First-principles data

GFN1-xTB (tight binding) run on ordered In0.5Al0.5P0.5As0.5 (R3m), +1% biaxial strain in the (0001) plane (remark: without LO-TO splitting) finished: top optical phonon = 367 cm-1
DFT (PBE) run on ordered In0.5Ga0.5N (P3m1), -3% uniaxial strain along [1-100] (remark: without LO-TO splitting) finished: top optical phonon = 628 cm-1
MACE-MPA-0 (machine-learned potential) run on Ag2Co3Cu (P3m1) (remark: without LO-TO splitting) finished: top optical phonon = 225 cm-1
DFT (PBEsol) run on C (carbon), 2D slab, -1% uniaxial strain in its plane, at right angles to a shortest lattice vector (remark: doubtful: the k-mesh, or the interpolation on it, may be too coarse; without LO-TO splitting) finished: top optical phonon = 1610 cm-1
DFT (PBE) run on MoN (P63/mmc) (remark: without LO-TO splitting) finished: top optical phonon = 589 cm-1
PET-OMat-S (machine-learned potential) run on NiZnSn2 (P-3m1) (remark: without LO-TO splitting) finished: top optical phonon = 222 cm-1
DFT (PBEsol) run on ordered Hf0.5Zr0.5O2 (I4_1/a), +4.5% biaxial strain in the (001) plane, other dimensions held (remark: without LO-TO splitting) finished: top optical phonon = 633 cm-1
MACE-MPA-0 (machine-learned potential) run on KO6ScZr2 (Amm2) (remark: without LO-TO splitting) finished: top optical phonon = 772 cm-1
PET-OMat-S (machine-learned potential) run on KLaS6Sn2 (P4/mmm) (remark: without LO-TO splitting) finished: top optical phonon = 320 cm-1
DFT (PBE) run on Ni3PbS2Sn (R-3m) (remark: without LO-TO splitting) finished: top optical phonon = 360 cm-1
PET-MAD-S 1.6 (machine-learned potential) run on AlLiZn (P4mm), on the lattice of ZnGaAl (remark: doubtful: it relaxed to a cell whose proportions differ from the given one's by over 8%; without LO-TO splitting) finished: top optical phonon = 380 cm-1
PBE+D3(BJ) run on P (phosphorus) (Cmce), at 2 GPa (remark: without LO-TO splitting) finished: top optical phonon = 454 cm-1; vs experiment: P (orthorhombic A17 black phosphorus, Cmce) at ambient pressure: highest zone-centre phonon 467 cm⁻¹ (Raman)
MACE-MPA-0 (machine-learned potential) run on AgCuPtSn (F-43m) (remark: without LO-TO splitting) finished: top optical phonon = 150 cm-1
PET-OMat-S+D3(BJ) (machine-learned potential) run on In3Sb3SeTe8 (Cm) (remark: without LO-TO splitting) finished: top optical phonon = 164 cm-1
DFT (PBEsol) run on B2 cesium chloride (remark: without LO-TO splitting) finished: top optical phonon = 93 cm-1; vs experiment: CsCl (Pm-3m): highest zone-centre phonon 101 cm⁻¹ (film, far-infrared transmission)
MACE-MPA-0 (machine-learned potential) run on As2Ga3P (Cm), -2% uniaxial strain along [010] (remark: without LO-TO splitting) finished: top optical phonon = 341 cm-1
MACE-MPA-0 (machine-learned potential) run on BaO6Sn3 (R3m) (remark: without LO-TO splitting) finished: top optical phonon = 584 cm-1
SevenNet-0 (machine-learned potential) run on MgTiO3 (magnesium titanate) (I4/mcm) (remark: without LO-TO splitting) finished: top optical phonon = 860 cm-1; vs experiment: MgTiO3 (R-3): highest zone-centre phonon 714 cm⁻¹ (powder, 293 K, Raman spectroscopy)
DFT (PBE) run on BiGe2LiO6 (P4/mmm), at 9 GPa (remark: without LO-TO splitting) finished: top optical phonon = 897 cm-1
PET-OMAD-S (machine-learned potential) run on ordered In0.5Ga0.5Sb (P3m1) (remark: without LO-TO splitting) finished: top optical phonon = 197 cm-1
DFT (PBE) run on β-tin germanium (remark: without LO-TO splitting) finished: top optical phonon = 163 cm-1; vs experiment: Ge (diamond, Fd-3m): highest zone-centre phonon 300.7 cm⁻¹ (single crystal, 298 K, Raman scattering)
SevenNet-0 (machine-learned potential) run on ordered Mg0.75Zn0.25Se (Cmmm) (remark: without LO-TO splitting) finished: top optical phonon = 292 cm-1
DFT (PBE) run on WZ gallium arsenide, +2.4% biaxial strain in the (0001) plane, other dimensions held (remark: without LO-TO splitting) finished: top optical phonon = 232 cm-1; vs experiment: GaAs (P63mc): highest zone-centre phonon 267 cm⁻¹ (nanostructure, Raman scattering at room temperature)
DFT (PBEsol) run on t-tellurium, -1.2% uniaxial strain along [1-100] (remark: without LO-TO splitting) finished: top optical phonon = 126 cm-1; vs experiment: unstrained Te (P3221): highest zone-centre phonon 142 cm⁻¹ (Raman)